Relaxed structures from a DFT study of Pt on Sb's site in Sb2Se3 (Pnma)

They can include metastable forms and reference structures, such as a clean host or a free molecule. Learned potentials proposed many of the starting structures, and made any amorphous part.

A periodic cell (PtSb23Se36, charge +2, net moment 1 μB), relaxed in HSE06:
60
Lattice="0 0 -11.609 0 -11.9659 0 -12.0115 0 0" pbc="T T T"
Sb -4.274 -8.949 -11.154
Sb -4.3 -4.961 -11.205
Se -11.387 -9.839 -11.078
Sb -4.287 -0.979 -11.137
Se -10.612 -4.962 -10.932
Se -10.752 -0.925 -10.72
Se -6.594 -8.961 -10.08
Se -6.623 -4.959 -10.097
Se -6.628 -0.972 -10.092
Sb -11.865 -3.007 -9.653
Se -3.447 -10.953 -9.386
Sb -11.869 -6.915 -9.378
Se -3.456 -6.95 -9.404
Se -3.476 -2.954 -9.387
Pt -11.718 -11.215 -9.126
Se -9.526 -7.097 -8.27
Se -9.571 -3.023 -8.16
Se -9.342 -11.019 -8.066
Sb -5.555 -10.922 -7.781
Sb -5.567 -6.942 -7.78
Sb -5.562 -2.923 -7.761
Se -0.459 -9.338 -7.63
Se -0.62 -5.146 -7.429
Se -0.436 -0.869 -7.385
Sb -10.133 -9.113 -6.403
Se -4.453 -8.923 -6.404
Sb -10.208 -4.948 -6.424
Se -4.466 -4.94 -6.411
Se -4.446 -0.943 -6.374
Sb -10.097 -1.078 -6.258
Sb -1.632 -11.003 -5.438
Sb -1.906 -6.824 -5.263
Se -7.592 -6.99 -5.191
Se -7.581 -3.016 -5.162
Sb -1.788 -2.925 -5.165
Se -7.552 -10.977 -5.147
Se -11.459 -6.97 -4.481
Se -11.29 -3.052 -4.545
Se -11.288 -10.958 -4.383
Sb -6.482 -8.975 -3.784
Sb -6.466 -5.015 -3.812
Sb -6.458 -1.012 -3.758
Se -2.468 -8.96 -3.627
Se -2.441 -4.874 -3.508
Se -2.321 -0.934 -3.477
Sb -0.176 -8.656 -2.471
Se -8.58 -8.94 -2.168
Se -8.556 -4.984 -2.168
Se -8.574 -0.987 -2.164
Sb -0.113 -0.969 -1.794
Sb -0.145 -4.88 -1.728
Se -5.44 -10.946 -1.49
Se -5.416 -2.972 -1.463
Se -5.407 -6.957 -1.442
Se -1.463 -6.888 -0.833
Se -1.192 -10.738 -0.683
Se -1.531 -2.917 -0.635
Sb -7.769 -10.967 -0.406
Sb -7.742 -6.944 -0.377
Sb -7.742 -2.995 -0.363

A periodic cell (PtSb23Se36, charge +1), relaxed in HSE06 with forces of up to 0.10 eV/Å left:
60
Lattice="0 0 -11.609 0 -11.9659 0 -12.0115 0 0" pbc="T T T"
Sb -4.336 -8.971 -11.186
Sb -4.316 -4.964 -11.188
Sb -4.329 -0.966 -11.191
Se -10.44 -5.04 -11.073
Se -10.519 -9.053 -10.855
Se -10.528 -0.937 -10.892
Se -6.664 -4.994 -10.163
Se -6.677 -8.968 -10.14
Se -6.672 -1.008 -10.147
Pt -11.509 -10.986 -9.569
Sb -11.687 -7.024 -9.557
Sb -11.672 -2.956 -9.577
Se -3.568 -10.959 -9.393
Se -3.509 -6.976 -9.421
Se -3.506 -2.986 -9.425
Se -9.482 -10.996 -8.186
Se -9.541 -3.119 -8.068
Se -9.552 -6.893 -8.044
Se -0.453 -9.292 -7.9
Se -0.443 -0.712 -7.942
Sb -5.667 -10.941 -7.791
Sb -5.611 -6.961 -7.801
Sb -5.61 -2.955 -7.793
Se -0.75 -4.975 -7.108
Sb -10.297 -9.071 -6.39
Se -4.515 -8.957 -6.43
Se -4.481 -4.954 -6.449
Sb -10.276 -0.974 -6.432
Se -4.497 -0.951 -6.446
Sb -10.337 -5.031 -6.174
Se -7.648 -11.017 -5.211
Se -7.584 -7.01 -5.21
Sb -1.783 -6.947 -5.176
Sb -1.766 -3.096 -5.16
Se -7.573 -3.026 -5.218
Sb -1.871 -10.964 -5.03
Se -11.364 -11.003 -4.505
Se -11.361 -7.132 -4.418
Se -11.378 -2.883 -4.333
Sb -6.424 -5.019 -3.855
Sb -6.499 -9.009 -3.839
Sb -6.486 -1.028 -3.846
Se -2.434 -5.022 -3.482
Se -2.449 -9.056 -3.312
Se -2.488 -0.885 -3.29
Se -8.54 -4.99 -2.263
Se -8.606 -8.993 -2.234
Se -8.589 -1.009 -2.231
Sb -0.219 -0.978 -1.775
Sb -0.182 -9.024 -1.656
Sb -0.029 -5.001 -1.726
Se -5.443 -10.974 -1.507
Se -5.417 -6.998 -1.549
Se -5.419 -2.987 -1.529
Se -1.48 -6.956 -0.666
Se -1.475 -3.025 -0.704
Sb -7.758 -6.98 -0.474
Sb -7.762 -3.02 -0.456
Sb -7.783 -10.992 -0.444
Se -1.232 -10.965 -0.054

A periodic cell (PtSb23Se36, net moment 1 μB), relaxed in HSE06 with forces of up to 0.11 eV/Å left:
60
Lattice="0 0 -11.609 0 -11.9659 0 -12.0115 0 0" pbc="T T T"
Sb -4.283 -4.951 -11.152
Sb -4.281 -8.936 -11.146
Sb -4.284 -0.972 -11.145
Se -10.486 -1.28 -10.974
Se -10.418 -8.642 -10.936
Se -10.59 -4.987 -10.885
Pt -10.93 -10.918 -10.412
Se -6.626 -8.951 -10.09
Se -6.628 -4.967 -10.077
Se -6.632 -0.977 -10.094
Sb -11.937 -6.913 -9.715
Sb -11.876 -3.019 -9.684
Se -3.492 -10.942 -9.37
Se -3.494 -6.961 -9.35
Se -3.498 -2.959 -9.35
Se -9.59 -10.988 -8.351
Se -9.678 -6.988 -8.126
Se -9.665 -3.055 -8.069
Sb -5.601 -10.918 -7.773
Sb -5.611 -6.926 -7.742
Sb -5.607 -2.945 -7.739
Se -0.759 -8.993 -7.246
Se -0.782 -4.988 -7.156
Se -0.743 -0.944 -7.226
Sb -10.324 -9.037 -6.518
Sb -10.319 -0.982 -6.487
Se -4.478 -8.926 -6.39
Se -4.471 -4.933 -6.388
Se -4.478 -0.938 -6.385
Sb -10.383 -4.979 -6.24
Sb -1.703 -7.01 -5.369
Sb -1.716 -2.91 -5.328
Se -7.588 -10.993 -5.15
Sb -1.707 -10.962 -5.207
Se -7.572 -7 -5.148
Se -7.574 -3.012 -5.145
Se -11.309 -2.977 -4.388
Se -11.348 -7.014 -4.324
Se -11.351 -10.936 -4.195
Sb -6.445 -8.997 -3.814
Sb -6.444 -5.003 -3.77
Sb -6.434 -1.01 -3.806
Se -2.479 -4.958 -3.558
Se -2.454 -9.018 -3.388
Se -2.401 -0.952 -3.379
Se -8.542 -8.954 -2.176
Se -8.554 -4.974 -2.177
Se -8.538 -0.988 -2.175
Sb -0.183 -8.915 -2.124
Sb -0.399 -4.972 -1.991
Sb -0.139 -1.08 -1.988
Se -5.384 -10.95 -1.462
Se -5.368 -6.948 -1.469
Se -5.381 -2.985 -1.464
Se -1.522 -6.949 -0.645
Se -1.526 -2.975 -0.617
Sb -7.73 -10.964 -0.403
Se -0.772 -10.96 -0.385
Sb -7.711 -6.967 -0.403
Sb -7.727 -2.971 -0.394

A periodic cell (PtSb23Se36, charge -1), relaxed in HSE06 with forces of up to 0.11 eV/Å left:
60
Lattice="0 0 -11.609 0 -11.9659 0 -12.0115 0 0" pbc="T T T"
Sb -4.301 -8.926 -11.157
Sb -4.299 -4.945 -11.159
Sb -4.307 -0.968 -11.158
Se -10.457 -8.666 -11.001
Se -10.521 -1.32 -11.018
Se -10.571 -5.014 -10.898
Pt -10.959 -10.973 -10.422
Se -6.653 -8.953 -10.102
Se -6.643 -4.971 -10.078
Se -6.656 -0.979 -10.105
Sb -11.778 -6.963 -9.597
Sb -11.818 -3.055 -9.639
Se -3.52 -10.943 -9.381
Se -3.51 -6.959 -9.358
Se -3.511 -2.957 -9.36
Se -9.573 -10.971 -8.38
Se -9.641 -3.048 -8.062
Se -9.627 -6.935 -8
Sb -5.625 -10.919 -7.778
Sb -5.621 -6.925 -7.757
Sb -5.619 -2.944 -7.751
Se -0.739 -9.005 -7.269
Se -0.738 -0.958 -7.254
Se -0.715 -4.972 -7.12
Sb -10.339 -9.045 -6.455
Sb -10.309 -0.936 -6.53
Se -4.489 -8.93 -6.408
Se -4.477 -4.932 -6.406
Se -4.489 -0.935 -6.402
Sb -10.325 -4.99 -6.144
Sb -1.693 -7.022 -5.365
Sb -1.688 -2.907 -5.36
Sb -1.714 -10.946 -5.171
Se -7.586 -10.991 -5.136
Se -7.571 -6.999 -5.133
Se -7.57 -3.008 -5.135
Se -11.322 -7.036 -4.376
Se -11.347 -2.939 -4.337
Se -11.349 -10.959 -4.224
Sb -6.435 -8.998 -3.796
Sb -6.449 -5.001 -3.754
Sb -6.435 -1.01 -3.798
Se -2.484 -4.981 -3.59
Se -2.456 -9 -3.398
Se -2.445 -0.922 -3.385
Se -8.549 -8.96 -2.188
Se -8.57 -4.975 -2.187
Se -8.548 -0.992 -2.178
Sb -0.206 -8.859 -1.985
Sb -0.432 -4.973 -1.983
Sb -0.167 -1.06 -2.027
Se -5.395 -6.949 -1.46
Se -5.404 -2.988 -1.46
Se -5.422 -10.95 -1.449
Se -1.567 -6.946 -0.617
Se -1.545 -2.987 -0.647
Sb -7.78 -10.961 -0.389
Se -0.815 -10.956 -0.383
Sb -7.756 -6.985 -0.395
Sb -7.762 -2.976 -0.388

A periodic cell (PtSb23Se36, charge -2, net moment 1 μB), relaxed in HSE06:
60
Lattice="0 0 -11.609 0 -11.9659 0 -12.0115 0 0" pbc="T T T"
Sb -4.364 -9.022 -11.284
Sb -4.37 -0.927 -11.276
Se -10.374 -8.588 -11.125
Sb -4.292 -4.972 -11.127
Se -10.445 -1.406 -11.147
Se -10.602 -5.024 -10.89
Pt -10.586 -10.979 -10.667
Se -6.69 -8.964 -10.138
Se -6.646 -4.981 -10.082
Se -6.697 -0.998 -10.138
Sb -11.75 -7.006 -9.591
Sb -11.781 -3.024 -9.619
Se -3.543 -10.959 -9.45
Se -3.516 -6.975 -9.386
Se -3.517 -2.968 -9.391
Se -9.585 -10.979 -8.306
Se -9.625 -3.031 -8.051
Se -9.61 -6.97 -8.002
Sb -5.632 -10.929 -7.823
Sb -5.606 -6.932 -7.799
Sb -5.607 -2.958 -7.793
Se -0.717 -9.019 -7.252
Se -0.709 -4.981 -7.168
Se -0.717 -0.967 -7.244
Sb -10.295 -0.924 -6.467
Sb -10.308 -9.096 -6.423
Se -4.49 -8.953 -6.44
Se -4.511 -4.94 -6.404
Se -4.498 -0.938 -6.432
Sb -10.348 -5.012 -6.161
Sb -1.706 -7.04 -5.367
Sb -1.71 -2.907 -5.342
Sb -1.725 -10.961 -5.234
Se -7.573 -10.999 -5.149
Se -7.57 -7.034 -5.134
Se -7.573 -2.997 -5.144
Se -11.367 -10.97 -4.26
Se -11.357 -7.021 -4.347
Se -11.374 -2.975 -4.316
Sb -6.434 -9.02 -3.777
Sb -6.467 -5.014 -3.769
Sb -6.436 -1.016 -3.793
Se -2.515 -4.986 -3.591
Se -2.471 -9.006 -3.449
Se -2.46 -0.944 -3.432
Se -8.562 -8.976 -2.192
Se -8.608 -4.985 -2.233
Se -8.562 -0.995 -2.188
Sb -0.25 -8.883 -1.971
Sb -0.45 -4.978 -1.992
Sb -0.205 -1.053 -1.995
Se -5.378 -10.957 -1.46
Se -5.394 -6.959 -1.517
Se -5.408 -3.003 -1.512
Se -1.584 -6.965 -0.624
Se -1.559 -2.978 -0.646
Se -0.846 -10.961 -0.367
Sb -7.765 -6.994 -0.438
Sb -7.777 -2.984 -0.437
Sb -7.981 -10.974 -0.294

A periodic cell (PtSb23Se36, charge -3), relaxed in HSE06:
60
Lattice="0 0 -11.609 0 -11.9659 0 -12.0115 0 0" pbc="T T T"
Sb -4.364 -9.069 -11.381
Sb -4.366 -0.894 -11.362
Se -10.374 -8.588 -11.213
Se -10.428 -1.43 -11.25
Sb -4.232 -4.974 -11.046
Pt -10.371 -10.995 -10.874
Se -10.582 -5.016 -10.867
Se -6.673 -8.97 -10.171
Se -6.678 -0.998 -10.169
Se -6.612 -4.98 -10.068
Sb -11.69 -7.022 -9.567
Sb -11.717 -3.006 -9.589
Se -3.556 -10.96 -9.476
Se -3.462 -6.95 -9.352
Se -3.467 -2.984 -9.36
Se -9.749 -10.974 -8.167
Se -9.587 -7 -7.965
Se -9.599 -2.991 -8.008
Sb -5.628 -10.929 -7.854
Sb -5.577 -6.931 -7.833
Sb -5.582 -2.959 -7.826
Se -0.719 -8.977 -7.188
Se -0.69 -4.985 -7.193
Se -0.726 -0.994 -7.184
Se -4.479 -8.968 -6.465
Se -4.486 -0.923 -6.459
Se -4.522 -4.94 -6.391
Sb -10.31 -0.895 -6.357
Sb -10.31 -9.128 -6.321
Sb -10.379 -5.014 -6.117
Sb -1.737 -7.04 -5.356
Sb -1.761 -10.961 -5.265
Sb -1.747 -2.903 -5.314
Se -7.55 -2.99 -5.153
Se -7.568 -10.996 -5.135
Se -7.548 -7.042 -5.143
Se -11.4 -10.969 -4.271
Se -11.416 -6.975 -4.267
Se -11.424 -3.002 -4.238
Sb -6.413 -9.017 -3.767
Sb -6.452 -5.016 -3.795
Sb -6.419 -1.018 -3.782
Se -2.509 -8.983 -3.493
Se -2.573 -4.976 -3.531
Se -2.503 -0.965 -3.479
Se -8.598 -4.987 -2.253
Se -8.554 -8.954 -2.223
Se -8.555 -1.029 -2.221
Sb -0.463 -4.965 -2.032
Sb -0.349 -8.94 -1.887
Sb -0.304 -0.986 -1.89
Se -5.116 -10.961 -1.567
Se -5.367 -6.968 -1.551
Se -5.373 -3.001 -1.549
Se -1.587 -6.971 -0.605
Se -1.576 -2.954 -0.622
Sb -7.737 -7.021 -0.471
Sb -7.743 -2.98 -0.475
Sb -8.031 -10.986 -0.298
Se -1.21 -10.957 -0.337

A periodic cell (PtSb23Se36, charge +3), relaxed in DD-RSH-CAM:
60
Lattice="0 0 -11.609 0 -11.9659 0 -12.0115 0 0" pbc="T T T"
Sb -4.283 -8.961 -11.23
Sb -4.268 -4.962 -11.237
Sb -4.278 -0.981 -11.233
Se -11.161 -9.639 -10.855
Se -10.575 -5.039 -10.879
Se -10.672 -0.865 -10.596
Se -6.627 -4.969 -10.178
Se -6.599 -8.96 -10.116
Se -6.607 -0.989 -10.149
Sb -11.807 -2.975 -9.588
Se -3.407 -10.957 -9.456
Sb -11.965 -6.984 -9.466
Se -3.464 -6.951 -9.454
Se -3.443 -2.973 -9.462
Pt -11.636 -11.165 -9.015
Se -9.609 -7.083 -8.181
Se -9.557 -3.066 -8.081
Se -9.449 -11.048 -7.912
Sb -5.525 -10.927 -7.867
Sb -5.574 -6.953 -7.806
Sb -5.539 -2.931 -7.822
Se -0.492 -9.31 -7.531
Se -0.437 -0.875 -7.381
Se -0.698 -5.032 -7.319
Se -4.456 -8.937 -6.433
Sb -10.237 -5.077 -6.42
Se -4.458 -4.945 -6.429
Se -4.439 -0.949 -6.417
Sb -10.209 -9.022 -6.219
Sb -10.126 -1.155 -6.149
Sb -1.742 -10.966 -5.365
Se -7.628 -10.991 -5.287
Se -7.588 -6.985 -5.251
Sb -1.897 -6.789 -5.346
Se -7.561 -3.025 -5.229
Sb -1.812 -2.985 -5.133
Se -11.448 -6.997 -4.517
Se -11.356 -10.962 -4.326
Se -11.352 -2.961 -4.294
Sb -6.524 -8.992 -3.847
Sb -6.443 -5.016 -3.829
Sb -6.497 -1.017 -3.845
Se -2.507 -8.978 -3.58
Se -2.427 -4.945 -3.488
Se -2.41 -0.909 -3.419
Sb -0.224 -8.701 -2.382
Se -8.633 -8.971 -2.232
Se -8.568 -4.981 -2.216
Se -8.614 -0.977 -2.223
Sb -0.081 -1.016 -2.124
Sb -0.057 -4.931 -1.653
Se -5.419 -6.986 -1.554
Se -5.423 -2.957 -1.561
Se -5.441 -10.951 -1.541
Se -1.457 -6.901 -0.715
Se -1.387 -2.916 -0.669
Sb -7.778 -10.969 -0.457
Se -0.946 -10.548 -0.46
Sb -7.744 -6.949 -0.45
Sb -7.739 -2.997 -0.417

A periodic cell (PtSb23Se36, charge +2, net moment 1 μB), relaxed in DD-RSH-CAM with forces of up to 0.12 eV/Å left:
60
Lattice="0 0 -11.609 0 -11.9659 0 -12.0115 0 0" pbc="T T T"
Sb -4.274 -8.949 -11.16
Sb -4.288 -4.96 -11.207
Sb -4.282 -0.981 -11.145
Se -11.356 -9.816 -11.049
Se -10.617 -4.978 -10.927
Se -10.748 -0.92 -10.722
Se -6.597 -8.96 -10.073
Se -6.621 -4.96 -10.095
Se -6.629 -0.972 -10.093
Sb -11.877 -3.002 -9.661
Se -3.436 -10.952 -9.392
Se -3.453 -6.951 -9.402
Sb -11.902 -6.926 -9.392
Se -3.459 -2.953 -9.386
Pt -11.724 -11.212 -9.116
Se -9.545 -7.098 -8.277
Se -9.575 -3.031 -8.164
Se -9.324 -11.013 -8.065
Sb -5.555 -10.924 -7.783
Sb -5.576 -6.942 -7.773
Sb -5.559 -2.923 -7.762
Se -0.476 -9.339 -7.625
Se -0.637 -5.139 -7.435
Se -0.441 -0.876 -7.388
Sb -10.139 -9.106 -6.408
Se -4.454 -8.925 -6.394
Sb -10.217 -4.971 -6.429
Se -4.462 -4.939 -6.401
Se -4.439 -0.943 -6.366
Sb -10.092 -1.083 -6.269
Sb -1.647 -11.001 -5.42
Sb -1.901 -6.812 -5.29
Se -7.555 -10.978 -5.153
Se -7.599 -6.992 -5.202
Se -7.58 -3.015 -5.173
Sb -1.774 -2.933 -5.162
Se -11.454 -6.974 -4.494
Se -11.281 -3.048 -4.531
Se -11.291 -10.95 -4.364
Sb -6.48 -8.975 -3.783
Sb -6.464 -5.016 -3.817
Sb -6.45 -1.013 -3.763
Se -2.459 -8.962 -3.622
Se -2.448 -4.881 -3.509
Se -2.334 -0.934 -3.468
Sb -0.157 -8.674 -2.478
Se -8.595 -8.94 -2.169
Se -8.565 -4.986 -2.169
Se -8.581 -0.987 -2.163
Sb -0.11 -0.959 -1.814
Sb -0.14 -4.891 -1.736
Se -5.437 -10.949 -1.491
Se -5.417 -2.972 -1.465
Se -5.407 -6.955 -1.442
Se -1.462 -6.894 -0.819
Se -1.159 -10.694 -0.655
Se -1.528 -2.918 -0.645
Sb -7.772 -10.965 -0.403
Sb -7.749 -6.946 -0.372
Sb -7.751 -2.995 -0.36

A periodic cell (PtSb23Se36, charge +1), relaxed in DD-RSH-CAM:
60
Lattice="0 0 -11.609 0 -11.9659 0 -12.0115 0 0" pbc="T T T"
Sb -4.331 -8.972 -11.188
Sb -4.31 -4.965 -11.189
Sb -4.323 -0.967 -11.192
Se -10.434 -5.042 -11.072
Se -10.514 -9.056 -10.857
Se -10.524 -0.932 -10.898
Se -6.666 -4.994 -10.157
Se -6.68 -8.968 -10.133
Se -6.674 -1.009 -10.141
Pt -11.5 -10.986 -9.568
Sb -11.698 -7.025 -9.555
Sb -11.683 -2.955 -9.578
Se -3.559 -10.959 -9.388
Se -3.501 -6.976 -9.416
Se -3.497 -2.986 -9.42
Se -9.478 -10.995 -8.182
Se -9.54 -3.118 -8.072
Se -9.55 -6.896 -8.047
Se -0.459 -9.287 -7.895
Se -0.448 -0.716 -7.941
Sb -5.675 -10.94 -7.791
Sb -5.618 -6.961 -7.796
Sb -5.617 -2.954 -7.789
Se -0.751 -4.974 -7.122
Sb -10.292 -9.066 -6.382
Se -4.515 -8.957 -6.419
Se -4.479 -4.952 -6.44
Sb -10.273 -0.979 -6.423
Se -4.495 -0.948 -6.437
Sb -10.334 -5.03 -6.173
Se -7.647 -11.019 -5.22
Se -7.583 -7.01 -5.219
Sb -1.785 -6.949 -5.18
Sb -1.771 -3.091 -5.159
Se -7.572 -3.026 -5.227
Sb -1.878 -10.965 -5.038
Se -11.366 -11.005 -4.5
Se -11.358 -7.131 -4.41
Se -11.375 -2.885 -4.325
Sb -6.414 -5.019 -3.858
Sb -6.476 -1.029 -3.85
Sb -6.489 -9.009 -3.842
Se -2.445 -5.021 -3.476
Se -2.459 -9.052 -3.315
Se -2.499 -0.89 -3.291
Se -8.547 -4.989 -2.271
Se -8.614 -8.992 -2.242
Se -8.596 -1.01 -2.239
Sb -0.212 -0.976 -1.773
Sb -0.175 -9.028 -1.652
Sb -0.025 -5.001 -1.733
Se -5.414 -6.998 -1.558
Se -5.44 -10.974 -1.515
Se -5.416 -2.988 -1.537
Se -1.48 -6.958 -0.662
Se -1.476 -3.025 -0.7
Sb -7.765 -6.978 -0.474
Sb -7.769 -3.019 -0.455
Sb -7.788 -10.991 -0.445
Se -1.24 -10.967 -0.05

A periodic cell (PtSb23Se36, net moment 1 μB), relaxed in DD-RSH-CAM:
60
Lattice="0 0 -11.609 0 -11.9659 0 -12.0115 0 0" pbc="T T T"
Sb -4.279 -4.952 -11.151
Sb -4.273 -8.937 -11.144
Sb -4.276 -0.972 -11.142
Se -10.487 -1.286 -10.977
Se -10.413 -8.642 -10.943
Se -10.592 -4.99 -10.889
Pt -10.927 -10.928 -10.409
Se -6.628 -8.95 -10.087
Se -6.632 -4.968 -10.068
Se -6.635 -0.977 -10.089
Sb -11.941 -6.925 -9.72
Sb -11.89 -3.02 -9.688
Se -3.484 -10.942 -9.364
Se -3.488 -6.96 -9.342
Se -3.491 -2.961 -9.342
Se -9.568 -10.982 -8.353
Se -9.666 -6.978 -8.123
Se -9.657 -3.057 -8.078
Sb -5.613 -10.917 -7.775
Sb -5.62 -6.926 -7.736
Sb -5.616 -2.942 -7.734
Se -0.762 -8.992 -7.248
Se -0.786 -4.982 -7.161
Se -0.744 -0.946 -7.231
Sb -10.32 -9.036 -6.514
Sb -10.312 -0.977 -6.491
Se -4.478 -8.927 -6.38
Se -4.473 -4.93 -6.378
Se -4.479 -0.934 -6.374
Sb -10.379 -4.98 -6.245
Sb -1.709 -7.009 -5.37
Sb -1.721 -2.909 -5.33
Se -7.587 -10.995 -5.159
Sb -1.712 -10.965 -5.212
Se -7.571 -6.999 -5.158
Se -7.572 -3.018 -5.152
Se -11.307 -2.974 -4.379
Se -11.343 -7.013 -4.324
Se -11.345 -10.936 -4.191
Sb -6.437 -8.996 -3.818
Sb -6.435 -5.005 -3.766
Sb -6.425 -1.012 -3.81
Se -2.482 -4.957 -3.557
Se -2.458 -9.016 -3.392
Se -2.412 -0.952 -3.377
Se -8.548 -8.953 -2.18
Se -8.566 -4.973 -2.183
Se -8.544 -0.988 -2.18
Sb -0.18 -8.917 -2.119
Sb -0.391 -4.972 -1.989
Sb -0.137 -1.076 -1.988
Se -5.38 -10.949 -1.468
Se -5.367 -6.95 -1.473
Se -5.378 -2.983 -1.469
Se -1.53 -6.949 -0.64
Se -1.532 -2.974 -0.612
Sb -7.733 -10.963 -0.404
Se -0.775 -10.959 -0.387
Sb -7.721 -6.966 -0.401
Sb -7.735 -2.972 -0.394

A periodic cell (PtSb23Se36, charge -1), relaxed in DD-RSH-CAM with forces of up to 0.11 eV/Å left:
60
Lattice="0 0 -11.609 0 -11.9659 0 -12.0115 0 0" pbc="T T T"
Sb -4.292 -8.927 -11.155
Sb -4.294 -4.947 -11.158
Sb -4.298 -0.968 -11.157
Se -10.453 -8.668 -11.004
Se -10.516 -1.321 -11.019
Se -10.578 -5.015 -10.903
Pt -10.952 -10.975 -10.423
Se -6.655 -8.952 -10.097
Se -6.647 -4.97 -10.069
Se -6.656 -0.981 -10.1
Sb -11.793 -6.97 -9.599
Sb -11.832 -3.05 -9.642
Se -3.512 -10.943 -9.374
Se -3.506 -2.958 -9.353
Se -3.504 -6.959 -9.349
Se -9.559 -10.97 -8.381
Se -9.638 -3.05 -8.071
Se -9.622 -6.936 -8.01
Sb -5.636 -10.917 -7.778
Sb -5.63 -6.924 -7.752
Sb -5.627 -2.943 -7.743
Se -0.74 -9.004 -7.272
Se -0.739 -0.959 -7.257
Se -0.715 -4.97 -7.129
Sb -10.332 -9.043 -6.45
Sb -10.303 -0.94 -6.525
Se -4.489 -8.929 -6.398
Se -4.48 -4.931 -6.394
Se -4.491 -0.93 -6.391
Sb -10.317 -4.992 -6.149
Sb -1.698 -7.021 -5.366
Sb -1.698 -2.909 -5.359
Sb -1.721 -10.947 -5.178
Se -7.584 -10.993 -5.147
Se -7.57 -6.998 -5.144
Se -7.571 -3.013 -5.145
Se -11.319 -7.038 -4.37
Se -11.346 -2.94 -4.334
Se -11.349 -10.958 -4.218
Sb -6.425 -8.997 -3.804
Sb -6.442 -5.001 -3.753
Sb -6.425 -1.013 -3.805
Se -2.484 -4.98 -3.588
Se -2.459 -8.996 -3.4
Se -2.449 -0.925 -3.383
Se -8.551 -8.958 -2.194
Se -8.581 -4.975 -2.194
Se -8.551 -0.992 -2.184
Sb -0.201 -8.86 -1.978
Sb -0.422 -4.971 -1.977
Sb -0.161 -1.056 -2.023
Se -5.416 -10.948 -1.459
Se -5.393 -6.95 -1.466
Se -5.403 -2.986 -1.465
Se -1.573 -6.944 -0.609
Se -1.55 -2.985 -0.638
Sb -7.778 -10.96 -0.392
Se -0.82 -10.957 -0.384
Sb -7.764 -6.982 -0.394
Sb -7.771 -2.978 -0.386

A periodic cell (PtSb23Se36, charge -2, net moment 1 μB), relaxed in DD-RSH-CAM:
60
Lattice="0 0 -11.609 0 -11.9659 0 -12.0115 0 0" pbc="T T T"
Sb -4.35 -9.014 -11.278
Sb -4.356 -0.936 -11.27
Se -10.373 -8.591 -11.13
Sb -4.288 -4.973 -11.131
Se -10.445 -1.406 -11.149
Se -10.606 -5.027 -10.897
Pt -10.598 -10.979 -10.659
Se -6.688 -8.963 -10.131
Se -6.65 -4.982 -10.074
Se -6.695 -0.999 -10.132
Sb -11.763 -7.011 -9.598
Sb -11.793 -3.022 -9.626
Se -3.538 -10.959 -9.444
Se -3.51 -6.976 -9.377
Se -3.511 -2.969 -9.383
Se -9.568 -10.978 -8.297
Se -9.621 -3.032 -8.061
Se -9.607 -6.971 -8.012
Sb -5.644 -10.929 -7.82
Sb -5.615 -6.931 -7.792
Sb -5.617 -2.956 -7.787
Se -0.718 -9.019 -7.256
Se -0.711 -4.98 -7.179
Se -0.719 -0.966 -7.247
Sb -10.29 -0.929 -6.462
Sb -10.302 -9.09 -6.417
Se -4.488 -8.952 -6.432
Se -4.509 -4.938 -6.394
Se -4.496 -0.936 -6.423
Sb -10.342 -5.011 -6.165
Sb -1.712 -7.039 -5.37
Sb -1.718 -2.908 -5.345
Se -7.574 -11 -5.158
Sb -1.73 -10.961 -5.236
Se -7.575 -3.001 -5.154
Se -7.573 -7.033 -5.144
Se -11.363 -10.97 -4.255
Se -11.354 -7.019 -4.344
Se -11.374 -2.979 -4.312
Sb -6.423 -9.018 -3.787
Sb -6.458 -5.015 -3.771
Sb -6.425 -1.019 -3.804
Se -2.516 -4.986 -3.586
Se -2.479 -9.001 -3.448
Se -2.469 -0.946 -3.431
Se -8.563 -8.977 -2.2
Se -8.616 -4.984 -2.239
Se -8.563 -0.992 -2.195
Sb -0.244 -8.884 -1.968
Sb -0.44 -4.978 -1.986
Sb -0.201 -1.051 -1.994
Se -5.387 -10.957 -1.461
Se -5.392 -6.958 -1.524
Se -5.406 -3.004 -1.52
Se -1.589 -6.965 -0.616
Se -1.564 -2.975 -0.64
Se -0.856 -10.961 -0.368
Sb -7.774 -6.992 -0.436
Sb -7.786 -2.985 -0.434
Sb -7.964 -10.974 -0.303

A periodic cell (PtSb23Se36, charge -3), relaxed in DD-RSH-CAM:
60
Lattice="0 0 -11.609 0 -11.9659 0 -12.0115 0 0" pbc="T T T"
Sb -4.351 -9.064 -11.372
Sb -4.354 -0.901 -11.355
Se -10.425 -1.43 -11.258
Se -10.371 -8.594 -11.22
Sb -4.233 -4.975 -11.055
Pt -10.36 -10.997 -10.883
Se -10.588 -5.019 -10.874
Se -6.675 -8.969 -10.167
Se -6.678 -1 -10.165
Se -6.617 -4.98 -10.065
Sb -11.697 -7.03 -9.568
Sb -11.723 -3.001 -9.59
Se -3.55 -10.962 -9.471
Se -3.46 -6.952 -9.351
Se -3.464 -2.982 -9.359
Se -9.735 -10.973 -8.146
Se -9.58 -7.004 -7.966
Se -9.593 -2.987 -8.01
Sb -5.642 -10.928 -7.856
Sb -5.588 -6.931 -7.831
Sb -5.593 -2.956 -7.824
Se -0.714 -8.976 -7.185
Se -0.691 -4.984 -7.199
Se -0.721 -0.994 -7.182
Se -4.481 -8.967 -6.457
Se -4.489 -0.919 -6.45
Se -4.521 -4.938 -6.385
Sb -10.299 -9.123 -6.306
Sb -10.301 -0.897 -6.342
Sb -10.372 -5.012 -6.122
Sb -1.746 -7.039 -5.36
Sb -1.766 -10.961 -5.273
Sb -1.756 -2.906 -5.319
Se -7.55 -2.99 -5.159
Se -7.563 -10.998 -5.145
Se -7.548 -7.046 -5.148
Se -11.399 -10.97 -4.269
Se -11.417 -6.971 -4.266
Se -11.427 -3.006 -4.235
Sb -6.397 -9.019 -3.769
Sb -6.444 -5.017 -3.794
Sb -6.403 -1.018 -3.785
Se -2.515 -8.982 -3.5
Se -2.577 -4.976 -3.53
Se -2.509 -0.967 -3.484
Se -8.607 -4.987 -2.256
Se -8.554 -8.958 -2.227
Se -8.555 -1.024 -2.224
Sb -0.453 -4.964 -2.034
Sb -0.349 -8.943 -1.886
Sb -0.305 -0.98 -1.891
Se -5.128 -10.961 -1.565
Se -5.366 -6.966 -1.553
Se -5.372 -3.003 -1.55
Se -1.59 -6.972 -0.595
Se -1.577 -2.95 -0.614
Sb -7.748 -7.021 -0.469
Sb -7.753 -2.979 -0.473
Sb -8.014 -10.986 -0.31
Se -1.243 -10.954 -0.348
